Compound; Symmetry; Case; expt.; Method; Calculated direct band gap [eV]
HgCd2Te3; I-4m2; -; -; r2SCAN; 0.535
MgScTe2I; I-4m2; -; -; r2SCANh; 1.775
AlScY2O6; P-6m2; +0.5% biaxial strain in the (0001) plane; -; HSEsol; 4.840
alpha-cristobalite SiO2; P43212; -2% uniaxial strain along [110]; unstrained SiO2 (P42/mnm): optical gap 8.75 eV (single crystal, 290 K, optical absorption threshold); SCAN; 6.020
SnSrO2; Cmc2_1; -; -; HSE06@PBE; 1.613
AlGaSc2N4; Cm; -3% biaxial strain in the (001) plane; -; LDA; 1.526
Ga3Al3AsP5; P1; at 2 GPa; -; PBE; 1.625
cubic perovskite SnBaO3; -; -; smallest direct gap 3.5 eV (cubic perovskite, approximate); GW (G0W0 from PBE); 2.648